First-principles data

We ran PBE on the lanthanum metal(112̄0) surface in P6/mmm, No. 191 and found that its work function is 3.06 eV. Experiment gives La (P63/mmc) a work function of 3.5 eV (photoelectric measurement).
When the (0001) surface of TaAsSeS in R-3m is calculated with r²SCAN, the work function is 5.77 eV.